Calculated properties

ordered HgS0.6Te0.4 [I-4m2] by PET-MAD-S 1.6 (machine-learned potential) => lowest optical phonon at the zone centre (negative if imaginary) 15.59 cm⁻¹
NaAgCdGeO4 [I-4] by HSE06 => calculated band gap 2.18 eV
LiCdAs [P63mc] by PET-OMAD-S (machine-learned potential) => volume 20.0 Å³/atom
Na3ReO4 [I-42m] by LDA => mean electron mass 2.54 m_e
HfSiO4 [I41/amd], -1% biaxial strain in the (110) plane by LDA => volume 10.4 Å³/atom; vs measured: unstrained HfSiO4 (I41/amd): volume 10.73 Å³/atom (diffraction)
B3PAsSb [P3m1] by PBEsol (remark: without LO-TO splitting) => top optical phonon 774 cm-1
NS2O [P-1] by r²SCAN+D3(BJ) (remark: without LO-TO splitting) => top optical phonon 1198 cm-1
Ba2ZrPtO6 [Fm-3m] by PBEsol => energy of formation -2.57 eV/atom